Calculated properties

crystal & space group & case & functional & remark & result & experimental value \\
\hline
FeNi$_2$O$_3$ & P$\bar{3}$m1 & - & SevenNet-l3i5 (machine-learned potential) & not the ground state & shear modulus (Hill average) 67.37 GPa; Young's modulus (Hill average) 181.8 GPa; elastic constant C11 323.3 GPa; elastic constant C12 159.8 GPa; elastic constant C13 141.9 GPa; elastic constant C33 284.5 GPa & - \\
rock-salt boron nitride & - & - & r2SCAN+rVV10 & - & shear modulus (Hill average) 332.2 GPa; Young's modulus (Hill average) 780.5 GPa; energy relative to the P-6m2 structure 1885 meV/atom; Poisson's ratio (Hill average) 0.175 & BN (F-43m): Poisson's ratio = 0.12 (single crystal, dense-aggregate value from single-crystal elastic constants); BN (cubic, F-43m): shear modulus = 409 GPa; BN (phase not stated): Young's modulus = 83 GPa (ceramic, hot pressed, about 5% porosity) \\
wurtzite BeTe & P63mc & - & MACE-MPA-0 (machine-learned potential) & - & shear modulus (Hill average) 36.17 GPa; Young's modulus (Hill average) 90.79 GPa; elastic constant C11 115.5 GPa; elastic constant C12 44.01 GPa; elastic constant C13 25.75 GPa; elastic constant C33 134.3 GPa & - \\
IrPdNiSi$_6$ & Imm2 & - & PET-OMat-S (machine-learned potential) & - & shear modulus (Hill average) 22.92 GPa; Young's modulus (Hill average) 65.41 GPa; Poisson's ratio (Hill average) 0.427; longitudinal speed of sound in a polycrystal 5.259 km/s; transverse speed of sound in a polycrystal 1.879 km/s; elastic Debye temperature 258.0 K & - \\
HfTaTi$_2$O$_8$ & Cmmm & - & SevenNet-l3i5 (machine-learned potential) & - & shear modulus (Hill average) 87.99 GPa; Young's modulus (Hill average) 230.6 GPa & - \\
Ir$_4$SiGe$_3$ & R3 & - & r2SCAN & - & shear modulus (Hill average) 65.51 GPa; Young's modulus (Hill average) 179.5 GPa; elastic constant C11 307.0 GPa; elastic constant C12 185.9 GPa; elastic constant C13 190.9 GPa; elastic constant C33 328.0 GPa & - \\
Pd2AgBi & Fm-3m & - & PET-OMAD-S (machine-learned potential) & - & shear modulus (Hill average) 22.56 GPa; Young's modulus (Hill average) 63.81 GPa; elastic constant C11 132.0 GPa; elastic constant C12 120.1 GPa; elastic constant C44 50.12 GPa; Poisson's ratio (Hill average) 0.414 & - \\
In$_3$GaAl$_2$Sb$_6$ & P$\bar{4}$m2 & - & MACE-MPA-0 (machine-learned potential) & - & shear modulus (Hill average) 20.48 GPa; Young's modulus (Hill average) 53.43 GPa; elastic constant C11 79.04 GPa; elastic constant C12 20.02 GPa; elastic constant C13 37.40 GPa; elastic constant C33 62.56 GPa & - \\
K4CdAs2 & R-3m & on the lattice of K4ZnAs2 & PET-MAD-S 1.6 (machine-learned potential) & - & shear modulus (Hill average) 5.47 GPa; Young's modulus (Hill average) 15.05 GPa; elastic constant C11 33.72 GPa; elastic constant C12 13.71 GPa; elastic constant C13 11.16 GPa; elastic constant C33 41.85 GPa & - \\
Pb2ZrTiO6 & P4mm & - & PET-OMat-S (machine-learned potential) & - & shear modulus (Hill average) 39.44 GPa; Young's modulus (Hill average) 101.6 GPa; energy relative to the R3m structure -13.00 meV/atom; Poisson's ratio (Hill average) 0.288; longitudinal speed of sound in a polycrystal 4.187 km/s; transverse speed of sound in a polycrystal 2.284 km/s & PbZr0.5Ti0.5O3 (alloy): shear modulus = 30 GPa (ceramic, sample possibly porous) \\
In5P3Sb2 & I-4m2 & - & r2SCAN & - & shear modulus (Hill average) 28.02 GPa; Young's modulus (Hill average) 72.08 GPa; elastic constant C11 100.7 GPa; elastic constant C12 24.66 GPa; elastic constant C13 43.45 GPa & - \\
YSc$_2$InN$_4$ & P2/m & - & PBEsol & - & shear modulus (Hill average) 125.2 GPa; Young's modulus (Hill average) 308.1 GPa; Poisson's ratio (Hill average) 0.230; longitudinal speed of sound in a polycrystal 7.785 km/s; transverse speed of sound in a polycrystal 4.611 km/s & - \\
caesium arsenide & Fm$\bar{3}$m & at 2 GPa & r2SCAN+SOC & - & shear modulus (Hill average) 6.91 GPa; Young's modulus (Hill average) 18.85 GPa; elastic constant C11 24.48 GPa; elastic constant C12 22.36 GPa; elastic constant C44 18.25 GPa & - \\
iron(III) arsenate & Cmcm & - & MACE-MPA-0 (machine-learned potential) & - & shear modulus (Hill average) 48.74 GPa; Young's modulus (Hill average) 122.5 GPa & - \\
zinc-blende GaSb & F-43m & - & PBEsol & - & shear modulus (Hill average) 30.86 GPa; Young's modulus (Hill average) 77.17 GPa; elastic constant C11 80.66 GPa; elastic constant C12 37.00 GPa; elastic constant C44 38.91 GPa; Poisson's ratio (Hill average) 0.251 & shear modulus = 35.4 GPa (zincblende, isotropic polycrystal average), Young's modulus = 76 GPa (sphalerite), C11 = 88.3 GPa (300 K), C12 = 40.4 GPa (single crystal, 298 K, adiabatic), C44 = 43.2 GPa (cubic), Poisson's ratio = 0.248 (isotropic average of measured elastic constants) \\
HfVO$_4$ & Pmc2$_1$ & - & SevenNet-0 (machine-learned potential) & - & shear modulus (Hill average) 17.65 GPa; Young's modulus (Hill average) 48.28 GPa; Poisson's ratio (Hill average) 0.367; longitudinal speed of sound in a polycrystal 4.419 km/s; transverse speed of sound in a polycrystal 2.023 km/s; elastic Debye temperature 255.2 K & - \\
Ti2V2Mn2FeCo & P4mm & - & SevenNet-0 (machine-learned potential) & - & shear modulus (Hill average) 30.20 GPa; Young's modulus (Hill average) 86.47 GPa; elastic constant C11 244.4 GPa; elastic constant C12 201.5 GPa; elastic constant C13 173.2 GPa; elastic constant C33 314.7 GPa & - \\
In$_5$BN$_6$ & P31m & - & GFN1-xTB (tight binding) & - & shear modulus (Hill average) 41.22 GPa; Young's modulus (Hill average) 108.6 GPa; elastic constant C11 161.4 GPa; elastic constant C12 73.95 GPa; elastic constant C13 62.77 GPa; elastic constant C33 168.4 GPa & - \\
TaTi$_2$VO$_8$ & Cm & - & PET-OMat-S+D3(BJ) (machine-learned potential) & - & shear modulus (Hill average) 60.43 GPa; Young's modulus (Hill average) 162.6 GPa; Poisson's ratio (Hill average) 0.346; longitudinal speed of sound in a polycrystal 7.163 km/s; transverse speed of sound in a polycrystal 3.478 km/s; elastic Debye temperature 499.8 K & - \\
CdI2-type hafnium disulphide & - & - & LDA & - & shear modulus (Hill average) 35.28 GPa; Young's modulus (Hill average) 85.63 GPa; elastic constant C11 159.2 GPa; elastic constant C12 30.77 GPa; elastic constant C13 13.48 GPa & - \\
Hg4Zn4S5Se3 & Cm & - & MACE-MPA-0 (machine-learned potential) & - & shear modulus (Hill average) 19.34 GPa; Young's modulus (Hill average) 51.71 GPa; Poisson's ratio (Hill average) 0.337; longitudinal speed of sound in a polycrystal 3.582 km/s; transverse speed of sound in a polycrystal 1.778 km/s; elastic Debye temperature 203.8 K & - \\
Au$_3$InGe$_4$ & P$\bar{3}$m1 & - & PET-MAD-S 1.6 (machine-learned potential) & - & shear modulus (Hill average) 11.96 GPa; Young's modulus (Hill average) 33.84 GPa; elastic constant C11 85.79 GPa; elastic constant C12 55.67 GPa; elastic constant C13 55.25 GPa; elastic constant C33 94.08 GPa & - \\
Cu$_2$InAlO$_4$ & P$\bar{3}$m1 & - & r2SCAN+rVV10 & - & shear modulus (Hill average) 52.21 GPa; Young's modulus (Hill average) 141.4 GPa; elastic constant C11 216.1 GPa; elastic constant C12 92.86 GPa; elastic constant C13 113.5 GPa & - \\
wurtzite lithium bromide & - & - & PET-OMAD-S (machine-learned potential) & - & shear modulus (Hill average) 5.38 GPa; Young's modulus (Hill average) 14.82 GPa; elastic constant C11 27.48 GPa; elastic constant C12 16.60 GPa; elastic constant C13 17.00 GPa; elastic constant C33 26.65 GPa & LiBr (NaCl structure, Fm-3m): Young's modulus = 37.67 GPa (polycrystal, 298 K, Voigt-Reuss-Hill average of single-crystal constants, from single-crystal elastic constants); LiBr (rock salt, Fm-3m): shear modulus = 14.7 GPa (300 K, Hill average of single-crystal elastic constants, ultrasonic pulse) \\